Calculated properties

Pb3GeS4 (Pmn21) | HSE | density 6.502 g/cm³ | mean distance to the nearest neighbour 2.640 Å | lattice constant a 11.72 Å | lattice constant b 6.029 Å | lattice constant c 5.944 Å | mean distance from the Ge site to its 6 nearest neighbours 2.962 Å
Sn2AuSr (Cmcm), -2% uniaxial strain along [100] | r²SCAN | volume 27.4 Å³ per atom
AlFe6Ge (P-6m2), spins ferromagnetic | HSE | net moment 1.98 μB per atom
Pd3P2O8 (P-1) | r²SCAN | density 4.760 g/cm³ | mean distance to the nearest neighbour 1.643 Å | lattice constant a 5.118 Å | lattice constant b 6.184 Å | lattice constant c 6.222 Å | mean distance from the Pd site to its 4 nearest neighbours 2.018 Å
TiZr2HfO8 (C222), +3% biaxial strain in the (010) plane | G0W0+BSE | binding energy of the lowest direct exciton 0.554 eV | refractive index at 589 nm with excitons 2.202
W3VSe8 (Pmm2), -1% biaxial strain in the (010) plane | rev-vdW-DF2 | volume 20.1 Å³ per atom
TaV2Mo3 (I4/mmm), on the lattice of TaNb2Mo3 | r2SCAN+SOC | density of states within about 0.4 eV of the Fermi level 0.980 states/eV per atom
GaCr (Pm-3m) | r²SCAN | volume 14.7 Å³ per atom [observed: GaCr (R-3m): volume = 13.78 Å³/atom (diffraction)]
C6H5FN2 (P-1), at 6 GPa | r2SCAN+D3(BJ) | longest distance from N to its first shell of neighbours 1.362 Å | change in volume -20.77 %
Co6PtNi (C2/m), +1.2% uniaxial strain along [100] | EAM (force field) | volume 11.5 Å³ per atom
C3Br5AuClN (P21/m) | MS-B86bl (remark: doubtful: it includes the strain energy of another functional's geometry) | energy of formation 0.25 eV per atom
CaAg2SiS4 (Pmn21) | HSE | onset of strong absorption (10 per μm) 4.152 eV | reflectance at 589 nm 16.11 % | refractive index at 589 nm 2.341 | extinction coefficient at 589 nm 0.000 | refractive index at 193 nm 2.233 | extinction coefficient at 193 nm 1.309
Cd2Cu2Cs2Se3S (Cm), +1.5% uniaxial strain along [100] | r²SCAN | hole mass (harmonic mean over directions) 1.422 m_e | energy relative to the unstrained cell 0.465 meV/atom | uniaxial stress, positive in tension 0.334 GPa
RhIr2Se8 (P-1) | vdW-DF2 | volume 23.4 Å³ per atom
HgPbSTe (I-4m2) | HSE | calculated band gap 0.00 eV
CuHf3 (Pm-3m) | r²SCAN | energy of formation 0.13 eV per atom
Sc4Te3S4 (C2/m) | OFR2 (remark: doubtful: it includes the strain energy of another functional's geometry) | energy of formation -1.64 eV per atom
CuMgRbTe2 (I-4m2), +1% uniaxial strain along [110] | PET-OMAD-S (machine-learned potential) | energy relative to the unstrained cell 0.263 meV/atom | uniaxial stress, positive in tension 0.300 GPa
SnGe8Si3 (P3m1) | GFN1-xTB (tight binding) | volume 24.4 Å³ per atom
PtLa2Ba (R-3m) | PET-OMat-S (machine-learned potential) | shear modulus (Hill average) 6.08 GPa | Young's modulus (Hill average) 16.19 GPa | elastic constant C11 31.23 GPa | elastic constant C12 12.99 GPa | elastic constant C13 9.23 GPa | elastic constant C33 22.17 GPa
Cd5S3SeTe (R3m), at 8 GPa | GGA-PBEsol | density of states within about 0.2 eV of the Fermi level 0.139 states/eV per atom
Pt2RhRu5 (P3m1), +0.75% uniaxial strain along [11-20] | GGA-PBEsol | density of states within about 0.2 eV of the Fermi level 1.020 states/eV per atom | energy relative to the unstrained cell 0.952 meV/atom | uniaxial stress, positive in tension 3.124 GPa
scandium sesquioxide (Pbca), +1.2% biaxial strain in the (100) plane | HSE | volume 11.6 Å³ per atom [observed: unstrained Sc2O3 (Ia-3): volume = 11.96 Å³/atom (diffraction)]
Pb4SnS2Te3 (I4mm) | rSCAN | calculated band gap 0.24 eV